According to GGA-PBEsol, TaSrS3 (Pnma, orthorhombic) has an atomic volume of 20.2 A^3/atom.

At the r²SCAN+rVV10 level, CoNa9Ge6O18 (R3c, rhombohedral) shows an atomic volume of 12.0 A^3/atom.

At the r²SCANh level, Ba2TiTa2WO12 (P3) shows an atomic volume of 15.2 A^3/atom.

At the r²SCAN level, Pd2MgDy2 (P4/mbm, tetragonal) shows an atomic volume of 21.9 A^3/atom.

According to r²SCANh, TaInO3 (R-3, rhombohedral) has an atomic volume of 17.7 A^3/atom.

At the r²SCAN+rVV10 level, Al2SrGe2 (P-3m1, trigonal) shows an atomic volume of 22.9 A^3/atom.

According to SCAN, Ba2LaGaTeSe4 (Ima2) has an atomic volume of 30.7 A^3/atom.

According to r²SCAN, chalcopyrite CdGeP2 (I-42d) has an atomic volume of 22.4 A^3/atom. In the lab, it shows a volume of 22.15 Å³/atom (diffraction).